Sr₄NiPtCu₂P₄ (Imm2, no. 44), +2% biaxial strain in the (001) plane / r²SCAN / longest P bond length in the first coordination shell: 2.425 angstrom / relative change in the (001) interplanar spacing: -1.042 %
millerite (NiS) (R3m) / GGA-PBEsol / average volume per atom: 13.2 A^3/atom [observed: volume 13.96 Å³/atom (diffraction)]
NbTe₂Br₂ (P-1, no. 2), +4.5% biaxial strain in the (001) plane, other dimensions held / PET-OMat-S+D3(BJ) (machine-learned potential) / strain energy: 31.74 meV atom⁻¹ / average in-plane normal stress (+ tensile, − compressive): 3.587 GPa
B2 MnZn / HISS / average volume per atom: 15.7 A^3/atom [observed: volume 14.47 Å³/atom (diffraction)]
TiVTa₂C₄ (P2/m, no. 10) / GGA-PBEsol / elastic Debye temperature θD: 707.4 K
Cu2Tl2STe3 (C2) / GGA-PBEsol / ΔHf: -0.11 eV atom⁻¹
Cu₂SnBr₆ (R-3, no. 148), at 4 GPa / PET-MAD-S 1.6+D3(BJ) (machine-learned potential) / lowest zone-center optical phonon frequency (negative if imaginary): 35.28 1/cm
HfRuIrAl (F-43m, no. 216) / PET-OMAD-S (machine-learned potential) / lowest zone-center optical phonon frequency (negative if imaginary): 172.1 1/cm
YVO4 (P4/nbm) / LDA / relative energy E_rel (reference: I41/amd structure): 60.29 meV atom⁻¹
CrRh₄ (I4/mmm, no. 139) / MACE-MPA-0 (machine-learned potential) / K0: 250 GPa
infinite-layer SrCuO₂ (P4/mmm, no. 123) / LDA / average volume per atom: 12.5 A^3/atom
Cs₂Cd₂SSe₂ (C2/m, no. 12), +2% biaxial strain in the (100) plane / HSE (remark: without LO-TO splitting) / maximum zone-center phonon frequency (no LO-TO splitting): 326 1/cm
zincblende beryllium monoxide / GGA-PBEsol (remark: without LO-TO splitting) / maximum zone-center phonon frequency (no LO-TO splitting): 724 1/cm [observed: BeO (bromellite, P63mc): highest zone-centre phonon 1097 cm⁻¹ (Raman)]
PtGe (platinum monogermanide) (P4/nmm, no. 129) / r²SCAN (remark: doubtful) / average Fermi velocity: 8.446 10⁵ m/s
MgTiRhAl (F-43m, no. 216) / LDA / ΔHf: -0.59 eV atom⁻¹
Hf₄N (Cmmm, no. 65), on the lattice of Ti4N / GGA-PBEsol / lowest zone-center optical phonon frequency (negative if imaginary): -45.33 1/cm